Simulation summary

Crystal & Symmetry & Method & Remark & Heat of formation [eV atom⁻¹] & measured \\
\hline
half-Heusler HfNiSn & F-43m & vdW-DF-cx & - & -0.63 & - \\
trigonal TaTiMo & P3m1, #156 & r²SCAN & - & -0.10 & - \\
WGeSi & I4mm & PBE & - & -0.10 & - \\
trigonal Nb$_{4}$Al$_{2}$CN & P$\bar{3}$m1, #164 & PBEsol & - & -0.70 & - \\
tetragonal ZrPd$_{2}$Si$_{2}$ & I4/mmm, #139 & r²SCAN & doubtful: it includes the strain energy of another functional's geometry & -0.81 & - \\
cubic NiPt$_{3}$Al$_{4}$ & Im$\bar{3}$m, #229 & LDA & - & -0.86 & - \\
trigonal InGaN$_{2}$ & P3m1, #156 & PET-OMat-S (machine-learned potential) & - & -0.17 & - \\
tetragonal Pt$_{4}$TeS$_{3}$ & I$\bar{4}$2m, #121 & LDA & - & -0.33 & - \\
cubic ZrPtSi & F$\bar{4}$3m, #216 & PBEsol & - & -1.06 & - \\
HfZrN2 & P4/mmm & r²SCAN & - & -1.91 & - \\
CaCd2P2 & P-3m1 & PET-OMat-S (machine-learned potential) & - & -0.58 & - \\
tetragonal Ru$_{2}$Al$_{3}$ & I4/mmm, #139 & PBEsol & - & -0.68 & - \\
antiperovskite Sc$_{3}$InC & Pm$\bar{3}$m, #221 & r²SCAN & - & -0.86 & - \\
Ta2MoCN2 & Amm2, orthorhombic & PET-OMat-S (machine-learned potential) & - & -0.74 & - \\
smithsonite (zinc carbonate) & - & PBE+D3(BJ) & doubtful: it includes the strain energy of another functional's geometry & -1.45 & formation enthalpy -812.5 kJ/mol (smithsonite, 298 K) \\
zircon lutetium orthovanadate & - & r²SCAN & doubtful: it includes the strain energy of another functional's geometry & -3.25 & - \\
scheelite calcium tungstate & - & PBEsol & - & -2.70 & formation enthalpy -392.5 kcal/mol (298 K) \\
C40 vanadium disilicide & - & LDA & - & -0.58 & formation enthalpy -122.2 kJ/mol (hexagonal, 298 K) \\
tetragonal HfTiC$_{2}$ & P4/nmm, #129 & r²SCAN & - & -1.04 & - \\
tetragonal GeSnC$_{2}$ & P$\bar{4}$m2, #115 & PBEsol+D3(BJ) & - & 0.57 & - \\
WVSi4 & P4/mmm & PBEsol & - & -0.50 & - \\
vacancy-ordered double perovskite Cs2TeCl6 & Fm-3m & PBE & - & -1.39 & - \\
WC-type tantalum nitride & - & r²SCAN & - & -1.33 & TaN (hexagonal): formation enthalpy -251 kJ/mol, or -1.3 eV/atom (298 K) \\
zinc-blende cadmium sulphide & - & MACE-MPA-0+D3(BJ) (machine-learned potential) & - & -0.68 & formation enthalpy -148 kJ/mol (give or take 0.022, at 298 K, by oxide melt solution calorimetry) \\